Computed values

[a Pourbaix diagram (r2SCAN, with tabulated energies of ions and oxides)] Ta2Mn (I4/mmm), pH: 7: Pourbaix decomposition energy at pH 7 and 1.23 V = 8.14 eV/atom, atomic fraction lost to dissolution or gas evolution at pH 7 and 1.23 V (excluding O and H) = 0.00 %, V(O-containing solid products)/V(parent) at pH 7, E = 1.23 V = 2.4
[a Pourbaix diagram (r2SCAN, with tabulated energies of ions and oxides)] Mg2CdO3 (P-3m1), pH: 7: Pourbaix decomposition energy at pH 7 and 1.23 V = 0.39 eV/atom, atomic fraction lost to dissolution or gas evolution at pH 7 and 1.23 V (excluding O and H) = 100 %, V(O-containing solid products)/V(parent) at pH 7, E = 1.23 V = 0.0
[a Pourbaix diagram (r2SCAN+rVV10, with tabulated energies of ions and oxides)] Ca3Bi2O (Cmcm), pH: 7: Pourbaix decomposition energy at pH 7 and 1.23 V = 3.09 eV/atom, atomic fraction lost to dissolution or gas evolution at pH 7 and 1.23 V (excluding O and H) = 60 %, V(O-containing solid products)/V(parent) at pH 7, E = 1.23 V = 0.5
[a Pourbaix diagram (r2SCAN, with tabulated energies of ions and oxides)] Cs4IrO4 (C2/m), pH: 7: Pourbaix decomposition energy at pH 7 and 1.23 V = 0.87 eV/atom, atomic fraction lost to dissolution or gas evolution at pH 7 and 1.23 V (excluding O and H) = 80 %, V(O-containing solid products)/V(parent) at pH 7, E = 1.23 V = 0.1
[a Pourbaix diagram (r2SCAN, with tabulated energies of ions and oxides)] CrB-type YGe, pH: 7: Pourbaix decomposition energy at pH 7 and 1.23 V = 6.72 eV/atom, atomic fraction lost to dissolution or gas evolution at pH 7 and 1.23 V (excluding O and H) = 0.00 %, V(O-containing solid products)/V(parent) at pH 7, E = 1.23 V = 1.3
[a Pourbaix diagram (r2SCAN, with tabulated energies of ions and oxides)] Ti2CN (Imma), pH: 7: Pourbaix decomposition energy at pH 7 and 1.23 V = 4.62 eV/atom, atomic fraction lost to dissolution or gas evolution at pH 7 and 1.23 V (excluding O and H) = 50 %, V(O-containing solid products)/V(parent) at pH 7, E = 1.23 V = 1.6
[a Pourbaix diagram (r2SCAN, with tabulated energies of ions and oxides)] kesterite Ag2ZnGeS4, pH: 7: Pourbaix decomposition energy at pH 7 and 1.23 V = 3.91 eV/atom, atomic fraction lost to dissolution or gas evolution at pH 7 and 1.23 V (excluding O and H) = 100 %, V(O-containing solid products)/V(parent) at pH 7, E = 1.23 V = 0.0
[a Pourbaix diagram (r2SCAN+rVV10, with tabulated energies of ions and oxides)] Ca2InN (Cmcm), pH: 7: Pourbaix decomposition energy at pH 7 and 1.23 V = 4.42 eV/atom, atomic fraction lost to dissolution or gas evolution at pH 7 and 1.23 V (excluding O and H) = 75 %, V(O-containing solid products)/V(parent) at pH 7, E = 1.23 V = 0.7
[a Pourbaix diagram (r2SCAN, with tabulated energies of ions and oxides)] Sr3Os2O9 (R-3m), pH: 7: Pourbaix decomposition energy at pH 7 and 1.23 V = 0.28 eV/atom, atomic fraction lost to dissolution or gas evolution at pH 7 and 1.23 V (excluding O and H) = 100 %, V(O-containing solid products)/V(parent) at pH 7, E = 1.23 V = 0.0
[a Pourbaix diagram (r2SCAN, with tabulated energies of ions and oxides)] La3Sn7 (Cmmm), pH: 7: Pourbaix decomposition energy at pH 7 and 1.23 V = 6.05 eV/atom, atomic fraction lost to dissolution or gas evolution at pH 7 and 1.23 V (excluding O and H) = 30 %, V(O-containing solid products)/V(parent) at pH 7, E = 1.23 V = 0.9
[a Pourbaix diagram (r2SCAN, with tabulated energies of ions and oxides)] Bi12WO20 (I23), pH: 7: Pourbaix decomposition energy at pH 7 and 1.23 V = 0.13 eV/atom, atomic fraction lost to dissolution or gas evolution at pH 7 and 1.23 V (excluding O and H) = 0.00 %, V(O-containing solid products)/V(parent) at pH 7, E = 1.23 V = 1.0
[a Pourbaix diagram (r2SCAN, with tabulated energies of ions and oxides)] ScTi2O5 (C2/c), pH: 7: Pourbaix decomposition energy at pH 7 and 1.23 V = 0.25 eV/atom, atomic fraction lost to dissolution or gas evolution at pH 7 and 1.23 V (excluding O and H) = 0.00 %, V(O-containing solid products)/V(parent) at pH 7, E = 1.23 V = 1.1